Simulation summary

r2SCAN and r2SCAN+rVV10 run on Na2Pt(OH)6 (space group P-3, no. 147) finished: electronic permittivity = 3.02, ionic permittivity = 2.85, refractive index = 1.74, birefringence = 0.145, reflectance below the gap = 0.073, electronic polarisability = 12.5 Å³ per formula unit
r2SCAN+SOC run on SrCa3Sn4O12 (space group Pm), electrons finished: highest power factor over relaxation time (300 K) = 2.6 ×10¹⁰ W/(m K² s), highest power factor over relaxation time (600 K) = 7.4 ×10¹⁰ W/(m K² s), highest power factor over relaxation time (900 K) = 13 ×10¹⁰ W/(m K² s)
HSE06 run on Ga2GeS4 (space group Cccm, no. 66) finished: electronic permittivity = 8.03, refractive index = 2.83, birefringence = 0.104, reflectance below the gap = 0.229, electronic polarisability = 24.7 Å³ per formula unit
r2SCAN+rVV10 run on A7 P, at 300 K finished: median speed (heat carriers along the best direction) = 2.9 km/s, median lifetime (heat carriers along the best direction) = 6.7 ps
r2SCAN+U+rVV10 run on V(BF4)2 (space group C2/m) finished: volume = 11.5 Å³ per atom
r2SCAN+rVV10 run on As2Se2S (space group C2/m, no. 12), at 300 K finished: frequency below which heat is carried in 100 nm grains (50%) = 49 cm-1, frequency below which heat is carried in 100 nm grains (90%) = 108 cm-1
r2SCAN run on CaY2ZrO6 (space group R3, no. 146), at 600 K finished: frequency below which heat is carried in 100 nm grains (50%) = 78 cm-1, frequency below which heat is carried in 100 nm grains (90%) = 206 cm-1
r2SCAN run on A-type Y2O3 (space group P-3m1) finished: electron Frohlich coupling = 2.46, electron polaron binding = 174 meV, electron polaron mass = 1.3 m_e, hole Frohlich coupling = 2.87, hole polaron binding = 205 meV, hole polaron mass = 2.1 m_e
r2SCAN+U run on TiBO3 (space group C2/c, no. 15) finished: highest mode slope = 4.1 cm-1/GPa, highest mode Gruneisen parameter = 0.61, least Gruneisen parameter of modes from 50 cm-1 = -0.92, bulk modulus = 183 GPa
r2SCAN+U and HSE06 run on VB2O4 (space group C2/c) finished: highest polar longitudinal frequency = 1220 cm-1
r2SCAN+SOC run on Zr3Ni4Ge4 (space group Immm, no. 71), electron transport (remark: The undoped crystal's own electrons and holes change the coefficient by 10 μV/K or more up to 10²¹ per cm³ at 300 K, up to 10²¹ at 600 K and up to 10²¹ at 900 K, and the second set's often at heavier doping and lower temperature too. Those values, of which some even have their sign reversed, hang on the overlap, and on giving electrons and holes the same relaxation time. HSE06 gives these bands no gap) finished: highest power factor over relaxation time (300 K) = 0.0028 ×10¹⁰ W/(m K² s)
r2SCAN+U run on BaCo(PO4)2 (space group R-3), at 300 K finished: lattice thermal conductivity within one 100 nm grain (a) = 5.3 W/(m K), lattice thermal conductivity within one 100 nm grain (b) = 5.3 W/(m K), lattice thermal conductivity within one 100 nm grain (c) = 1.9 W/(m K)
HSE06+SOC run on pyrite-type NiAs2 (space group Pa-3), holes finished: Seebeck coefficient at 600 K (doping 1e+18 per cm³) = 49 μV/K, Seebeck coefficient at 600 K (doping 1e+19 per cm³) = 49 μV/K, Seebeck coefficient at 600 K (doping 1e+20 per cm³) = 51 μV/K, Seebeck coefficient at 600 K (doping 1e+21 per cm³) = 51 μV/K
r2SCAN+SOC run on ordered CdTe0.5Se0.5 (space group P3m1, no. 156), electron transport (remark: The undoped crystal's own electrons and holes change the coefficient by 10 μV/K or more up to 10¹⁸ per cm³ at 900 K, and the second set's often at heavier doping and lower temperature too. Those values hang on the gap, and on giving electrons and holes the same relaxation time. r2SCAN usually makes a gap too narrow. HSE06 gives these bands a gap of 0.78 eV) finished: highest power factor over relaxation time (300 K) = 1.2 ×10¹⁰ W/(m K² s), highest power factor over relaxation time (600 K) = 3.3 ×10¹⁰ W/(m K² s), highest power factor over relaxation time (900 K) = 6.0 ×10¹⁰ W/(m K² s)
r2SCAN+rVV10 run on Ca(H2PO4)2·H2O (space group P-1, no. 2) finished: highest phonon frequency = 3583 cm-1, highest longitudinal phonon frequency at gamma = 3583 cm-1, mean phonon frequency = 872 cm-1, Debye temperature of the mean phonon frequency = 1674 K, widest phonon gap = 1123 cm-1, zero point energy = 162.3 meV/atom
r2SCAN run on M'-YTaO4, at 600 K finished: lattice thermal conductivity (a) = 3.8 W/(m K), lattice thermal conductivity (b) = 2.6 W/(m K), lattice thermal conductivity (c) = 3.9 W/(m K)
r2SCAN run on Bi2Ga2Al2O9 (space group Pbam, no. 55) (remark: without LO-TO splitting) finished: highest zone-center phonon = 929 cm⁻¹
r2SCAN run on HfO2 (space group Pbca, no. 61) finished: highest phonon frequency = 797 cm-1, highest longitudinal phonon frequency at gamma = 797 cm-1, mean phonon frequency = 368 cm-1, Debye temperature of the mean phonon frequency = 705 K, widest phonon gap = 0 cm-1, zero point energy = 68.4 meV/atom; vs experimental value: HfO2 (P21/c): Debye temperature = 484 K (polycrystal, from elastic constants, from sonic-resonance elastic moduli)
r2SCAN run on CaZn2TeO6 (space group R3) finished: highest phonon frequency = 733 cm-1, highest longitudinal phonon frequency at gamma = 733 cm-1, mean phonon frequency = 349 cm-1, Debye temperature of the mean phonon frequency = 669 K, widest phonon gap = 47 cm-1, zero point energy = 64.9 meV/atom
r2SCAN run on LaCuAl3 (space group I4mm) finished: rms displacement along one axis at 0 K (La) = 0.034 Å, rms displacement along one axis at 0 K (Cu) = 0.045 Å, rms displacement along one axis at 0 K (Al) = 0.053 Å
r2SCAN+rVV10 run on NaSrP (space group P-62m, no. 189) finished: highest phonon frequency = 291 cm-1, highest longitudinal phonon frequency at gamma = 291 cm-1, mean phonon frequency = 162 cm-1, Debye temperature of the mean phonon frequency = 311 K, widest phonon gap = 0 cm-1, zero point energy = 30.2 meV/atom
r2SCAN+SOC run on Ba3Sr2CaTe6 (space group C2/m, no. 12), holes finished: Seebeck coefficient at 900 K (doping 1e+18 per cm³) = 623 μV/K, Seebeck coefficient at 900 K (doping 1e+19 per cm³) = 425 μV/K, Seebeck coefficient at 900 K (doping 1e+20 per cm³) = 234 μV/K, Seebeck coefficient at 900 K (doping 1e+21 per cm³) = 82 μV/K
HSE06+SOC run on Rb2S3 (space group Cmc21, no. 36), electron transport finished: Seebeck coefficient at 300 K (doping 1e+18 per cm³) = -482 μV/K, Seebeck coefficient at 300 K (doping 1e+19 per cm³) = -287 μV/K, Seebeck coefficient at 300 K (doping 1e+20 per cm³) = -116 μV/K, Seebeck coefficient at 300 K (doping 1e+21 per cm³) = -27 μV/K
HSE06 run on Cs2NaTlF6 (space group Fm-3m) finished: electronic permittivity = 2.30, refractive index = 1.52, birefringence = 0.000, reflectance below the gap = 0.042, electronic polarisability = 13.1 Å³ per formula unit
r2SCAN+U+rVV10 run on TiOCl (space group Pmmn, no. 59), at 300 K finished: cubic forces at classical thermal displacements percent of harmonic = 17, four phonon percent of heat carrying phonons scattering = 19, tunnelling percent of conductivity = 2
r2SCAN+SOC run on CdTe (space group P6422), holes (remark: The undoped crystal's own electrons and holes change the coefficient by 10 μV/K or more up to 10¹⁹ per cm³ at 900 K, and the second set's often at heavier doping and lower temperature too. Those values hang on the gap, and on giving electrons and holes the same relaxation time. r2SCAN usually makes a gap too narrow. HSE06 gives these bands a gap of 0.81 eV) finished: highest power factor over relaxation time (300 K) = 9.1 ×10¹⁰ W/(m K² s), highest power factor over relaxation time (600 K) = 19 ×10¹⁰ W/(m K² s), highest power factor over relaxation time (900 K) = 27 ×10¹⁰ W/(m K² s)
r2SCAN+U run on Mg3MnO2(BO3)2 (space group C2/m, no. 12) finished: nearest neighbours (B–O) = 1.34 Å, nearest neighbours (Mn–O) = 1.93 Å, nearest neighbours (Mg–O) = 2.00 Å
r2SCAN run on BaCa(HPO4)2 (space group P21/c, no. 14), at 300 K finished: lattice thermal conductivity (a) = 1.0 W/(m K), lattice thermal conductivity (b) = 1.6 W/(m K), lattice thermal conductivity (c) = 1.2 W/(m K)
r2SCAN run on Ba4RhAgZn2 (space group P-6m2, no. 187) finished: resistivity at 300 K (a) = 60 μΩ cm, resistivity at 300 K (c) = 61 μΩ cm
r2SCAN and r2SCAN+rVV10 run on CuAlSnSe4 (space group I-4, no. 82) finished: static dielectric constant = 10.6
r2SCAN+rVV10 run on Ba3Al2P4 (space group C2/c, no. 15) finished: rms displacement at 298 K (Ba, a) = 0.112 Å, rms displacement at 298 K (Ba, b) = 0.106 Å, rms displacement at 298 K (Ba, c) = 0.132 Å, rms displacement at 298 K (Al, a) = 0.096 Å, rms displacement at 298 K (Al, b) = 0.086 Å, rms displacement at 298 K (Al, c) = 0.101 Å
r2SCAN+U run on Fe(SeO3)F (space group P21/c, no. 14), at 300 K finished: cubic forces at classical thermal displacements percent of harmonic = 16, four phonon percent of heat carrying phonons scattering = 11, tunnelling percent of conductivity = 9